Q: What does r2SCAN+U give for spinel Cr4FeLiO8?
A: The Li root mean square displacement (1D RMSD) at 298 K is 0.096 Å, the Fe root mean square displacement (1D RMSD) at 298 K is 0.062 Å, the Cr root mean square displacement (1D RMSD) at 298 K is 0.058 Å and the O root mean square displacement (1D RMSD) at 298 K is 0.068 Å.

Q: What does r2SCAN give for ScSr2O3Cl (P4/nmm, no. 129) (remark: without LO-TO splitting)?
A: The maximum zone-center phonon frequency (no LO-TO splitting) is 660 cm^-1.

Task: estimate the r2SCAN result for lead fluoride sulfate (C2/c, no. 15).
Answer: static k value 28.8

Task: estimate the r2SCAN result for Zr(C2O4)(OH)2 (C2/c, no. 15).
Answer: maximum polar LO phonon wavenumber 3598 cm^-1

Q: What does HSE06+SOC give for Hf5Ba6S16 (I4/mmm, no. 139)?
A: The S_a (undoped, 900 K) is -512 μV K⁻¹.

Q: What does r2SCAN give for CaZnGe2N4 (I-4)?
A: The Ca phonon band center is 239 cm^-1, the Zn phonon band center is 158 cm^-1, the Ge phonon band center is 274 cm^-1 and the N phonon band center is 551 cm^-1.

Task: estimate the r2SCAN+SOC result for Sb2TeS2 (R-3m, no. 166) (remark: The undoped crystal's own electrons and holes change the coefficient by 10 μV/K or more up to 10¹⁸ per cm³ at 600 K and up to 10¹⁹ at 900 K, and the second set's often at heavier doping and lower temperature too. Those values, of which some even have their sign reversed, hang on the gap, and on giving electrons and holes the same relaxation time. r2SCAN usually makes a gap too narrow. HSE06 gives these bands a gap of 1.08 eV).
Answer: S_a (undoped, 600 K) -370 μV K⁻¹, S_a (undoped, 900 K) -232 μV K⁻¹, Seebeck coefficient along c at zero doping and T = 600 K 271 μV K⁻¹ and Seebeck coefficient along c at zero doping and T = 900 K 196 μV K⁻¹

Q: What does r2SCAN+rVV10 and r2SCAN give for PdBa4P2 (I-42d, no. 122) (remark: signs depend on the cell's orientation)?
A: The piezoelectric constant d14 is -5.3 pC/N and the piezoelectric constant d36 is 19.4 pC/N.

Q: What does r2SCAN+U give for ahlfeldite (NiSeO3·2H2O)?
A: The average self-force constant of Ni is 202 N/m, the average self-force constant of H is 254 N/m, the average self-force constant of Se is 554 N/m and the average self-force constant of O is 364 N/m.

Measurements on Sr2CoWO6 (I4/m) find a highest zone-centre phonon of 850 cm⁻¹ (powder, 295 K, unpolarised Raman scattering).
Q: What does r2SCAN+U give for strontium cobalt tungstate (P2_1/c, no. 14) (remark: without LO-TO splitting)?
A: The maximum zone-center phonon frequency (no LO-TO splitting) is 837 cm^-1.

When Li3BP2O8 (P-1) is measured, the volume is 9.97 Å³/atom (293 K, diffraction).
Task: estimate the r2SCAN result for Li3BP2O8 (P-1).
Answer: V/N 10.0 Å3/atom

Task: estimate the HSE06+SOC result for hole carriers in magnesium nitride (R-3c, no. 167).
Answer: thermoelectric power (TEP) at 900 K with doping of 1e+18 per cubic centimetre 790 μV K⁻¹, thermoelectric power (TEP) at 900 K with doping of 1e+19 per cubic centimetre 592 μV K⁻¹, thermoelectric power (TEP) at 900 K with doping of 1e+20 per cubic centimetre 396 μV K⁻¹ and thermoelectric power (TEP) at 900 K with doping of 1e+21 per cubic centimetre 218 μV K⁻¹

Q: What does r2SCAN give for VZrP (Pnma, no. 62)?
A: The dimensionless electron–phonon coupling (EPC) strength λ is 0.32, the Σλ_ν/λ for the three lowest phonon branches (ν = 1–3) is 12 %, the superconducting T_c is 0.00 K, the superconducting critical temperature T_c (anisotropic calculation) is 0.00 K, the phonon-enhanced Sommerfeld coefficient is 4.0 mJ/(K² mol of formula units) and the spin-summed Fermi-level DOS is 0.43 per eV per atom.

Q: What does r2SCAN+rVV10 and HSE06 give for RuOCl2 (Immm, no. 71)?
A: The maximum polar LO phonon wavenumber is 964 cm^-1.

Q: What does r2SCAN give for A15 Cr3Ge (at 300 K)?
A: The size of cubic forces relative to harmonic forces in per cent for classical thermal motion is 14, the Γ_4ph as a percentage of Γ_total for heat-carrying phonons is 11 and the Wigner coherence term as a percentage of total κ_L is 2.

Task: estimate the r2SCAN result for Zr3Y4O12 (P-1, no. 2).
Answer: calculated energy gap 4.71 eV